Formula	Symmetry	System	Functional	Remark	Result	measured
Zr₆CN₅	C2/m	As_N (site 2 of 3), 6.67% As	LDA	-	D(E) averaged from about 0.4 eV below to about 0.4 eV above EF 0.306 states/eV per atom	-
nickel monosilicide (NiSi)	Pmmn	Mg_Ni, 1 in 16	GGA-PBEsol	-	energy of substitution 2.69 eV	-
TaNiAl₂ (110) surface	P4/mmm	8.0 Å film	HSE03+SOC	-	WF 4.41 eV	-
CuPS	Pnma	(010) surface, 8.8 Å film	PBEsol+D3	doubtful: it includes the strain energy of another functional's geometry	E_surf 0.81 J/m^2	-
Sc₂CoSiGe	C2/m	Zr_Sc (6-fold site), 1 in 12	PET-MAD-S 1.6 (machine-learned potential)	-	energy of substitution 0.05 eV	-
MgSnO2	Pmm2	-	r²SCAN+rVV10	-	a-axis lattice constant 3.757 Å; unit-cell parameter b 11.41 Å; c lattice constant 4.663 Å	-
K₂NaMnCl₆	I4/m	Ba_K, 1 in 6	HLE17	-	M_tot per cell 13 μB; highest spin magnetic moment among all atomic sites 4.351 μB	-
RhIn₂	I4/mcm	-	GGA-PBEsol	without LO-TO splitting	ω_max(Γ) 229 cm^-1	-
TiPt₂Al₄	R3̄m	-	PET-OMat-S (machine-learned potential)	-	E_form -0.87 eV/atom	-
In₄AlAs₂Sb₃ (100) surface	Imm2	8.9 Å film	N12-SX	-	calculated minimum direct energy gap 1.308 eV	-
Y2OS2	P21/c	(001) surface, 13.4 Å film	GGA-PBEsol	-	conduction band minimum below the vacuum level 3.58 eV	-
astatine (At)	Cmce	nanosheet, 3 layers	HSE06+D3	-	ionization potential 6.07 eV	-
Cu₈P (100) surface	I4/mmm	11.3 Å film	PET-MAD-S 1.6 (machine-learned potential)	-	E_surf 1.61 J/m^2	-
NbCo₃	-	slab cut parallel to the (0001) plane, about 14 Å thick, with Rh for the outermost Co	HSEsol	-	D(E) averaged from about 0.2 eV below to about 0.2 eV above EF 0.542 states/eV per atom	-
Au3Cu4InSn8	P3m1	neutral Sn vacancy (site 4 of 8), 48-atom cell, from the pure elements	GGA-PBEsol	-	defect formation energy 1.70 eV	-
RbVN2	I-42d	-	vdW-DF-cx	-	average volume per atom 17.0 Å^3/atom	-
MoSn₃S₄Te₄	Cm	-	r²SCAN+SOC	-	D(E) averaged from about 0.4 eV below to about 0.4 eV above EF 0.464 states/eV per atom	-
Ga₂NAs	R3m	-	TPSS	doubtful	D(E) averaged from about 0.4 eV below to about 0.4 eV above EF 0.117 states/eV per atom	-
LaCuZr₂N₄	P2₁/m	Zn_Cu, 1 in 4	PET-MAD-S 1.6 (machine-learned potential)	-	energy of substitution -0.22 eV	-
InGa₃Al₂N₆ (101̄0) surface	P31m	4.8 Å film	r²SCAN+rVV10	-	E_surf 2.43 J/m^2	-
YbZnSn (101̄0) surface	P6₃mc	15.9 Å film	GGA-PBEsol	-	calculated bandgap 0.00 eV	bulk YbZnSn (P63mc): band gap 0 eV (metallic, no gap)
Ir₅Ge₇	I4mm	Ge_Ir⁰ (10-fold site), 36-atom cell, Ge-rich	rev-vdW-DF2	doubtful: it includes the strain energy of another functional's geometry	defect formation energy 0.99 eV	-
hafnium disulfide (HfS₂)	R3̄m	nanosheet, 4 layers	rVV10	-	hole effective mass mh* harmonically averaged over directions 2.075 mₑ	-
Y₄Ir₂Pd	R3̄m	-	HSE	doubtful: it includes the strain energy of another functional's geometry	E_form -0.94 eV/atom	-